Calculated properties

calcium fluoride (Fm-3m, cubic), under uniaxial strain of +1% in the [110] direction; r2SCAN meta-GGA (remark: without LO-TO splitting); ω_max(Γ) 329 1/cm; vs experimental value: unstrained CaF2 (fluorite, Fm-3m): highest zone-centre phonon 323 cm⁻¹ (single crystal, 300 K, Raman spectroscopy)
In3GaAl2N6 (P3m1), -1.2% biaxial strain in the (0001) plane; DFT (PBEsol) (remark: without LO-TO splitting); ω_max(Γ) 790 1/cm
AgGeP (R3m, rhombohedral), in the AgSiP lattice; DFT (PBEsol) (remark: without LO-TO splitting); ω_max(Γ) 464 1/cm
Mg2HgZn2Te5 (R3m, rhombohedral); HSE06 hybrid DFT (remark: without LO-TO splitting); ω_max(Γ) 283 1/cm
LiAuH2 (R-3m, rhombohedral), under uniaxial strain of -2% in the [11-20] direction; HSE06 hybrid DFT (remark: without LO-TO splitting); ω_max(Γ) 2037 1/cm
Na2InGaSe4 (I-4), at 1 GPa; HSE06 hybrid DFT (remark: without LO-TO splitting); ω_max(Γ) 257 1/cm
LaCu2Ga (R-3m); r2SCAN meta-GGA (remark: without LO-TO splitting); ω_max(Γ) 220 1/cm
aluminum niobate (I-4m2, tetragonal), -2% (001) biaxial strain; DFT (PBEsol) (remark: without LO-TO splitting); ω_max(Γ) 754 1/cm